NiSn (P63/mmc)
functional: PET-OMat-S (machine-learned potential)
average volume per atom: 17 Å3/atom
measured: volume = 18.18 Å³/atom (diffraction)

Al5Hf (Cmmm, no. 65), ε_[001] = -1%, uniaxial
functional: PBEsol
average volume per atom: 17 Å3/atom

K2Mg2SbBi (P4mm, no. 99)
functional: HSE06
average volume per atom: 33 Å3/atom

Al2GaInO6 (R-3, no. 148), ε_[0001] = +0.5%, uniaxial
functional: AM05
theoretical band gap Eg: 3.2 eV

AlGa2N2P (Imm2, no. 44), (100) in-plane biaxial strain of +1%
functional: HSE06
theoretical band gap Eg: 0.9 eV

TaW4N5 (P-6m2, no. 187)
functional: MACE-MPA-0 (machine-learned potential)
E_form: -0.4 eV/atom

AsF3 (Pna21, no. 33)
functional: r2SCAN+D3(BJ)
volumetric mass density: 3.537 g/cc
mean nearest-neighbour (NN) spacing: 1.746 angstrom
minimum first-shell distance around As: 1.743 angstrom
longest As bond length in the first coordination shell: 1.751 angstrom

MgSbS2I (C2/m)
functional: PET-OMat-S (machine-learned potential)
G_Hill: 18.84 GPa
Young's modulus (Voigt–Reuss–Hill average): 45.88 GPa
highest zone-center phonon frequency of the computed cell: 324.9 cm^-1
Poisson's ratio (Voigt–Reuss–Hill average): 0.217
speed of sound (longitudinal, polycrystalline): 3.485 km/s
transverse sound velocity vt of the polycrystalline aggregate: 2.094 km/s

Ga2Rh3Sr (P6/mmm, no. 191)
functional: r2SCAN
average volume per atom: 18 Å3/atom

Ga2In2BNP4 (Cm, no. 8)
functional: PET-OMAD-S (machine-learned potential)
transverse sound velocity vt of the polycrystalline aggregate: 3.114 km/s
elastic Debye temperature θD: 394.6 K

MgZn5S2Se4 (Cm), -0.5% uniaxial strain along [001]
functional: PBEsol
remark: without LO-TO splitting
ω_max(Γ): 348 cm^-1

Al6P5As (C222)
functional: HSE06
theoretical Eg (direct): 2.234 eV